First-principles data

We ran hybrid DFT (HSE06) on the (11-20) surface of BaLaPd2Sb2 (space group P-3m1) (9.1 Å film) and found that its calculated band gap is 0.0 eV.
We ran N12-SX on the (10-11) surface of Sn2Se3 (space group R-3c) (film thickness 5.8 Å) and found that its calculated band gap is 1.0 eV.
We ran DFT (r2SCAN) on Cd3Zn3TeS3Se2 (space group Cm) and found that its excess enthalpy over a mechanical mixture of Cm Cd3Zn3S4Se2 and Cm Cd3Zn3Te4Se2 is 9.596 meV per atom.
We ran DFT (LDA) on Bi at the Sn position (site 2 of 4) in Sn4GeS4Se6 (space group P3m1) (sublattice concentration 1/12) (remark: doubtful: it includes the strain energy of another functional's geometry) and found that its energy of substitution is 1.0 eV.
In the lab, Fe2B (I4/mcm) shows a volume of 9.24 Å³/atom (diffraction). When CuAl2-type Fe2B is calculated with DFT (r2SCAN), the average volume per atom is 9 A^3/atom.
We ran DFT (r2SCAN) on a neutral Rh-on-Zn antisite defect in Rh2ZnB (space group P21/m) (supercell size: 32 atoms) and found that its average outward displacement of the defect's nearest neighbors is -0.004 angstrom and its maximum host-atom displacement is 0.093 angstrom.
When Si at the Al position (next to 4 Sb) in Ga4Al2P3Sb3 (space group Cm) (doped with 25% silicon) is calculated with DFT (PBEsol), the calculated largest spacing between adjacent energy levels near the Fermi level is 0.583 eV and the calculated E_LUMO − E_HOMO is 0.000 eV.
We ran hybrid DFT (HSE06) on In at the Al position (8-fold site) in TiIr2RhAl4 (space group R-3m) (sublattice concentration 1/16) (remark: not the ground state; doubtful: it includes the strain energy of another functional's geometry) and found that its energy of substitution is 1.2 eV.
We ran DFT (r2SCAN) on N substituting for O (site 3 of 3) in BaRu2O8 (space group P-1) (1 in 24) and found that its average DOS within approximately ±0.4 eV of the Fermi level is 0.386 states/eV per atom, its spin polarisation in the vicinity of the Fermi level is 84.73 %, its net spin magnetisation per cell is 5 μB and its highest spin moment of any atom is 0.465 μB.
We ran r2SCAN+SOC on Pd3Au3Ag3InSn5 (space group R3) (remark: doubtful: it includes the strain energy of another functional's geometry) and found that its ΔH_f is -0.1 eV atom⁻¹.
We ran r2SCAN+SOC on the (100) surface of RuRh2Pt (space group I-4m2) (film thickness 3.8 Å) and found that its average DOS within approximately ±0.2 eV of the Fermi level is 1.786 states/eV per atom.
We ran DFT (PBEsol) on Zr3FeN (space group Cmcm) and found that its ΔH_f is -0.9 eV atom⁻¹.
We ran r2SCAN+SOC on Si substituting for Sn in SnGe9 (space group I-4m2) (1 in 5) (remark: doubtful: it includes the strain energy of another functional's geometry) and found that its energy of substitution is -0.2 eV.
When the (10-11) surface of KSnF3 (space group R-3) (film thickness 10.7 Å) is calculated with DFT (r2SCAN), the specific surface energy is 0.3 J/m2.
We ran PBEsol+D3(BJ) on CaSnSe2 (space group P4/mmm) and found that its average volume per atom is 25 A^3/atom.
We ran hybrid DFT (HSE06) on the (110) surface of Fr2TlAlF6 (space group Fm-3m) (film thickness 9.6 Å) and found that its CBM depth below vacuum is 1.9 eV.
We ran DFT (PBEsol) on MgYPd5As2 (space group P4/mmm) and found that its average DOS within approximately ±0.4 eV of the Fermi level is 0.324 states/eV per atom, its shear modulus (VRH average) is 31.76 GPa, its aggregate Young's modulus Y (VRH) is 88.29 GPa, its c11 is 197.8 GPa, its c12 is 64.75 GPa and its c13 is 131.1 GPa.
We ran DFT (r2SCAN) on the (11-20) surface of In3Al2PSb4 (space group R3m) (film thickness 8.8 Å) and found that its average nearest-neighbor distance is 2.632 angstrom, its distance between the top and bottom atomic planes of the slab is 7.676 angstrom and its shortest interatomic distance is 2.310 angstrom.
We ran SOGGA on a neutral Te vacancy in a sheet of InGaSTe (36-atom cell, from the pure elements) (remark: doubtful: it includes the strain energy of another functional's geometry) and found that its E_f is 2.3 eV.
When FeCo4Ni2Pd (space group Pm) is calculated with EAM (force field), the average volume per atom is 12 A^3/atom.
We ran rev-vdW-DF2 on Bi substituting for Nb in Hf3NbN4 (space group R-3m) (1 in 4) and found that its average DOS within approximately ±0.4 eV of the Fermi level is 0.323 states/eV per atom.
We ran DFT (PBEsol) on the (010) surface of Cs2TeO2F4 (space group C2/m) (film thickness 9.4 Å) and found that its specific surface energy is 0.2 J/m2.
When Ca2V2O7 (space group C2/m) is calculated with DFT (PBEsol), the m_e* is 1.92 mₑ.
When the (010) surface of La4N2O3 (space group C2/m) (film thickness 3.7 Å) is calculated with DFT (PBEsol), the ionization potential is 2.8 eV.
When Sc2Mo2BC2 (space group P1) is calculated with DFT (r2SCAN), the ΔH_f is -0.5 eV atom⁻¹.
We ran SevenNet-0 (machine-learned potential) on Hf2Ti2N3 (space group C2/m) and found that its min. optical phonon freq. at Γ (imag. as negative) is 99.68 cm-1.
When Ge at the In position in Pd3In (space group Pm-3m) (sublattice concentration 1/8) is calculated with PET-MAD-S 1.6 (machine-learned potential), the energy of substitution is 0.5 eV.
When a (10-10) film of Sr3PdSn3Bi2 (about 14 Å thick (on the ordered crystal's own axes), with Eu for the outermost Sr) is calculated with hybrid DFT (HSE06), the magnetic moment per atom is 0.8 μB per atom.
We ran DFT (PBEsol) on Nb4RhPt3 (space group P4/mmm) (remark: without LO-TO splitting) and found that its highest optical phonon frequency at Γ is 238 cm-1.
We ran hybrid DFT (HSE06) on Hf at the Ta position in TaRhAl2 (space group P4/mmm) (sublattice concentration 1/8) and found that its energy of substitution is -0.2 eV.
We ran DFT (PBEsol) on the (101) surface of LaCr2P2 (space group I4/mmm) (3.6 Å film) and found that its average DOS within approximately ±0.2 eV of the Fermi level is 0.901 states/eV per atom, its spin polarisation in the vicinity of the Fermi level is 3.85 % and its highest spin moment of any atom is 0.176 μB.
We ran hybrid DFT (HSE06) on the (100) surface of Cd2HgS3 (space group Cmc21) (12.4 Å film) and found that its calculated direct band gap is 2.152 eV.